Simulation summary

Task: estimate the GGA-PBEsol result for monoclinic Al3InZn2O8 (Cm, monoclinic).
Answer: density 5.145 g/cm³, mean distance to the nearest neighbour 1.911 Å, lattice constant a 17.06 Å, lattice constant b 3.148 Å, lattice constant c 5.498 Å and β of the conventional cell 96.50 °

Q: What does PBE+D3(BJ) give for 1T-HfSe2 (P-3m1, trigonal)?
A: The density is 7.691 g/cm³, the mean distance to the nearest neighbour is 2.666 Å, the lattice constant a is 3.713 Å, the lattice constant c is 6.083 Å and the mean distance from the Se site to its 3 nearest neighbours is 2.666 Å.
In the lab, HfSe2 (P-3m1) shows a density of 7.46 g/cm³ and a = 3.75, c = 6.16 Å (X-ray diffraction).

Task: estimate the GGA-PBE result for rhombohedral Al2O3 (R3m, rhombohedral).
Answer: density 3.639 g/cm³, mean distance to the nearest neighbour 1.883 Å, lattice constant a 3.035 Å, lattice constant c 17.50 Å and shortest distance from Al to another atom 1.752 Å
In the lab, Al2O3 (phase not stated) shows a density of 3.97 g/cm³ (298 K, fibers).

Task: estimate the rev-vdW-DF2 result for trigonal Pb4C3Ge (P3m1, trigonal).
Answer: density 8.863 g/cm³, mean distance to the nearest neighbour 2.373 Å, lattice constant a 3.891 Å, lattice constant c 13.39 Å and mean distance from the Pb site to its first shell of neighbours 2.349 Å

Task: estimate the GGA-PBE result for cubic Mn (Im-3m, cubic) (remark: not the ground state).
Answer: density 8.295 g/cm³, mean distance to the nearest neighbour 2.426 Å, lattice constant a 2.802 Å and mean distance from the Mn site to its 8 nearest neighbours 2.426 Å
In experiments on Mn (phase not stated), the density is 7.3 g/cm³ (one of several solid forms).

Task: estimate the GGA-PBEsol result for SiGe5P8 (Cc).
Answer: density 3.643 g/cm³, mean distance to the nearest neighbour 2.301 Å, lattice constant a 9.882 Å, lattice constant b 16.73 Å, lattice constant c 7.047 Å and β of the conventional cell 90.69 °

Task: estimate the r²SCAN result for trigonal PtRb2C2 (P-3m1, trigonal).
Answer: density 4.930 g/cm³, mean distance to the nearest neighbour 2.164 Å, lattice constant a 5.400 Å, lattice constant c 5.203 Å and mean distance from the Rb site to its 9 nearest neighbours 3.396 Å
When it is measured, a = 5.369, c = 5.224 Å (diffraction).

Q: What does GGA-PBEsol give for trigonal WSiC2 (P3m1, trigonal) (P3m1 chemical order, 25% hetero-pairs)?
A: The density is 8.554 g/cm³, the mean distance to the nearest neighbour is 1.931 Å, the lattice constant a is 3.089 Å and the lattice constant c is 22.17 Å.